Calculated properties

| Crystal | Space group | measured | Functional | Volume [Å³ per atom] |
|---|---|---|---|---|
| RbB4N4 | P-6m2 | - | r²SCAN+rVV10 | 18.0 |
| beta-BiAsO4 | - | volume = 12.58 Å³/atom (diffraction) | r2SCAN | 12.7 |
| CuC2N3 | Cmcm | - | r²SCAN+rVV10 | 12.7 |
| Ag3CuO2 | R-3m | - | r²SCAN+U | 16.6 |
| LuSbS3 | Pnma | - | r²SCAN+rVV10 | 24.3 |
| Ag2BiZn2GaTe2O12 | I4_1/acd | - | r2SCAN | 12.8 |
| LaThAs2 | R-3m | - | r²SCAN+rVV10 | 28.1 |
| Hf2S | P6_3/mmc | - | r2SCAN | 19.3 |
| NaAl4W3Re4O27 | Pmc2_1 | - | r2SCAN | 12.9 |
| ilmenite-type MgGeO3 | R-3 | volume = 9.67 Å³/atom (diffraction) | HSE06 | 9.7 |
| SiO(SeO3) | Pnma | - | r²SCAN+rVV10 | 14.7 |
| MgGe2B12 | Pnma | - | r²SCAN+rVV10 | 9.6 |